Simulation summary

Rb4ZrSe4 in P-43m, +2% biaxial strain in the (110) plane / DFT (PBEsol) / atomic volume 38 Å³ per atom
rhombohedral ZrNbO4 in R-3m, uniaxially strained by -1.5% along [11-20] / PET-OMat-S (machine-learned potential) / atomic volume 11 Å³ per atom
BaSrTa2O6 in P4/mmm, +0.8% uniaxial strain along [100] / DFT (PBEsol) / atomic volume 13 Å³ per atom
monoclinic In2AlPAs2 in Cm / PET-OMAD-S (machine-learned potential) / atomic volume 25 Å³ per atom
rhombohedral InGa3O6 in R3, +3% equibiaxial strain in (0001) / GFN1-xTB (tight binding) / atomic volume 11 Å³ per atom
Hf3Si3N8 in Pm / DFT (PBE) / atomic volume 13 Å³ per atom
wurtzite indium monoantimonide in P63mc, +0.5% equibiaxial strain in (11-20) / revPBE+D3(BJ) / atomic volume 35 Å³ per atom [experimental value: unstrained InSb (F-43m): volume = 33.98 Å³/atom (diffraction)]
orthorhombic PtNiSi2 in Pmc21, uniaxially strained by +2% along [010] / DFT (PBE) / atomic volume 14 Å³ per atom
AuBr in Fm-3m / WC / atomic volume 23 Å³ per atom [experimental value: AuBr (I41/amd): volume = 27.85 Å³/atom (diffraction)]
rhombohedral Li2TaNbO6 in R3, +1.6% equibiaxial strain in (0001) / PET-MAD-S 1.6 (machine-learned potential) / atomic volume 11 Å³ per atom
orthorhombic PbGe2S3 in Immm / r2SCAN meta-GGA / atomic volume 22 Å³ per atom
orthorhombic InGa2As3 in Imm2 / DFT (PBEsol) / atomic volume 25 Å³ per atom